[hybrid DFT (HSE06)] trigonal Ni2Cu2LiLa (P-3m1, #164): computed band gap Eg = 0.0 eV
[hybrid DFT (HSE06)] tetragonal K2GeBr6 (I4/m, #87): computed band gap Eg = 2.2 eV
[DFT-PBEsol] monoclinic Nb2WGe2Si4 (C2/m, #12), +1% [001] uniaxial strain: computed band gap Eg = 0.0 eV
[hybrid DFT (HSE06)] rhombohedral CdHgSTe (R3m, #160), biaxially strained by -2% in the (0001) plane: computed band gap Eg = 0.0 eV
[DD-RSH-CAM] C4H8N10O8 (P-1), at 1 GPa: computed band gap Eg = 5.4 eV
[r²SCAN+rVV10] SiN2 (Pa-3), -2.4% uniaxial strain along [001]: computed band gap Eg = 5.9 eV
[PBE0] La3YLu2O9 (P3m1), +1.5% uniaxial strain along [0001]: computed band gap Eg = 6.1 eV
[hybrid DFT (HSE06)] trigonal Cd4Hg2S3Se3 (P3m1, #156), +1.6% (0001) biaxial strain, out-of-plane dimension fixed: computed band gap Eg = 0.9 eV
[hybrid DFT (HSE06)] orthorhombic Sn2NbTaZrHf (Aem2, #39): computed band gap Eg = 0.0 eV
[DFT (LDA)] orthorhombic Al4InN5 (Imm2, #44): computed band gap Eg = 2.4 eV [experimental value: Al0.8In0.2N (alloy, P63mc): band gap = 4.24 eV (film, along c, 300 K, spectroscopic ellipsometry)]
[DD-PBE0] monoclinic BiSc2SbSe6 (Cm, #8), [001], [010] shear strain component = +3% (remark: doubtful: the k-points may have missed a band edge, or a crossing of bands): computed band gap Eg = 1.4 eV
[evGW0@PBEsol] rhombohedral CB4Cl6O (R3m, #160): computed band gap Eg = 7.3 eV